[vdW-DF] MgZn5O6 (P3m1, #156), -0.8% equibiaxial strain in (10-10) (remark: doubtful: the differences between the cells may be largely numerical noise or rounding): direction-averaged hole mass mh (harmonic mean) = 0.732 m0
[r²SCAN] AlGa2P3 (P3m1, #156), keeping the AlGa2As3 lattice: VRH shear modulus G = 49.14 GPa, Young's modulus E in the Hill approximation = 111.9 GPa, C11 = 122.4 GPa, C12 = 19.45 GPa, C13 = 12.48 GPa
[GGA-PBE] Sc2RuBiO6 (R3, #146): electronic DOS in a window of about ±0.2 eV centered on the Fermi energy = 0.454 states/eV per atom, spin polarization near the Fermi level = -97.02 %, max. atomic spin moment ms = 0.754 μB
[GGA-PBEsol] GeSi5 (Imm2, #44), under uniaxial strain of +1% in the [001] direction: cell length a = 3.865 Å, cell parameter along the b axis = 11.59 Å, unit-cell parameter c = 5.530 Å, density = 2.857 g/cm3, mean NN distance = 2.364 Å, min. Ge–1NN distance = 2.400 Å
[PET-MAD-S 1.6 (machine-learned potential)] ordered HgSe0.75Te0.25 (Cm, #8): VRH shear modulus G = 10.00 GPa, Young's modulus E in the Hill approximation = 27.85 GPa, Voigt-Reuss-Hill Poisson ratio ν_VRH = 0.392, aggregate compressional wave velocity VP = 2.698 km s⁻¹, shear sound speed (polycrystalline) = 1.135 km s⁻¹, Debye temperature from elastic constants = 121.4 K
[PBE+D3(BJ)] LiTi3S6 (P-3m1, #164): cell length a = 3.364 Å, unit-cell parameter c = 17.14 Å, density = 3.388 g/cm3, mean NN distance = 2.422 Å
[SevenNet-0 (machine-learned potential)] Ta2Nb4C3 (Cm, #8): lowest Γ-point phonon frequency excluding acoustic modes (imaginary reported as negative) = 94.88 cm^-1
[GGA-PBE] Sb2AsPO10 (C2, #5), under uniaxial strain of -1.5% in the [001] direction: strain energy per atom = 2.364 meV/atom, σ (uniaxial, tension positive) = -3.381 GPa
[GGA-PBE] Ta3Cr2AlB5 (P6_3/mmc, #194): calculated Eg sampled on the k-grid (possibly larger than the full-zone gap, set to 0 when less than 0.1 eV) = 0.00 eV
[GGA-PBE] ordered Zr0.5Ti0.5GeSi (F222, #22), +1.5% equibiaxial strain in (001): electronic DOS in a window of about ±0.2 eV centered on the Fermi energy = 0.359 states/eV per atom, strain energy per atom = 5.786 meV/atom, average in-plane stress (tensile positive) = 3.759 GPa
[DFT-LDA] Al3B3N4As2 (P3m1, #156) (remark: doubtful: it includes the strain energy of another functional's geometry): formation energy = -0.19 eV per atom
[GGA-PBEsol] ordered Ge0.25Si0.75O2 (P-4, #81), under uniaxial strain of +1% in the [100] direction: strain energy per atom = 0.079 meV/atom, σ (uniaxial, tension positive) = 0.574 GPa
[GGA-PBEsol] ErRePt4 (F-43m, #216): cell length a = 7.383 Å, density = 18.71 g/cm3, mean NN distance = 2.751 Å
[PET-OMAD-S (machine-learned potential)] lithium aluminum hexahydride (R-3, #148), under uniaxial strain of +1% in the [0001] direction: mean atomic volume = 8.6 Å³/atom [experiment: unstrained Li3AlH6 (R-3): volume = 8.94 Å³/atom (diffraction)]
[PBE+D3(BJ)] ordered MoS0.75Te1.25 (Pm, #6), -1.5% equibiaxial strain in (001): longest Te bond length in the first coordination shell = 2.773 Å, strain component in the direction normal to (001) = 2.069 %
[GGA-PBEsol] ordered NiGe0.5Si0.5 (Pmc2_1, #26), under uniaxial strain of -1% in the [010] direction: calculated energy band gap = 0.00 eV
[GLLB-SC] Sr2SeSO2 (Cc, #9), +3% equibiaxial strain in (001): CBM effective mass = 0.74 m0
[rigid-ion Morse (force field)] delafossite copper aluminum oxide (R-3m, #166), +2.4% equibiaxial strain in (0001): strain energy per atom = 12.93 meV/atom, average in-plane stress (tensile positive) = 8.341 GPa
[r²SCAN] LaBi2FeO6 (R3, #146), at 10 GPa: calculated energy band gap = 1.82 eV
[CHGNet 0.3.0 (machine-learned potential)] NbAs2 (C2/m): mean atomic volume = 18.7 Å³/atom [experiment: volume = 18.01 Å³/atom (295 K, diffraction)]
[r²SCAN] AlB2-type magnesium diboride (P6/mmm, #191): lowest Γ-point phonon frequency excluding acoustic modes (imaginary reported as negative) = 343.2 cm^-1
[MS2] Re2Al (I4/mmm, #139): formation energy = -0.26 eV per atom
[r²SCAN] Ta2NbN3 (R32, #155), +0.8% equibiaxial strain in (10-10) (remark: without LO-TO splitting): highest Γ-point phonon frequency = 582 cm^-1
[PET-OMAD-S (machine-learned potential)] Nb6PtAl (Pm-3) (remark: without LO-TO splitting): highest Γ-point phonon frequency = 275 cm^-1